Q: What does GGA-PBE give for ZrRuN₂ in R-3m?
A: The calculated min. direct gap is 0.690 eV.

Q: What does HSE06@PBE give for MgZnO₂(11-20) surface in R3m (8.1 Å film)?
A: The calculated min. direct gap is 3.783 eV.
When MgZnO2 (alloy, P63mc) is measured, the band gap is 4.5 eV (film).

Task: estimate the LDA result for the (100) surface of AgCuS in Cmcm (3.9 Å film).
Answer: calculated min. direct gap 2.456 eV
As measured, bulk AgCuS (room-temperature orthorhombic (beta), Cmc21) has a band gap of 0.9 eV (optical diffuse reflectance).

Task: estimate the PBE0@PBE result for AgAlSSe(010) surface in Cc (8.3 Å film).
Answer: calculated min. direct gap 3.624 eV

Task: estimate the HSE06@PBE result for alpha-ZnCl₂(110) surface (10.3 Å film).
Answer: calculated min. direct gap 5.106 eV

Task: estimate the GGA-PBE result for PbSnSeTe in R3m.
Answer: calculated min. direct gap 0.260 eV

Task: estimate the optB88-vdW result for a sheet of 2H-MoTe2 in P63/mmc (3 layers).
Answer: calculated min. direct gap 1.044 eV
When MoTe2 (P63/mmc) is measured, the smallest direct gap is 1.06 eV (roughly, as the A exciton's energy, at an unstated temperature, by spectroscopic ellipsometry, on exfoliated multilayer flakes).

Task: estimate the HSE06@PBE result for the (010) surface of Li2PdO2 in Immm (3.8 Å film).
Answer: calculated min. direct gap 3.178 eV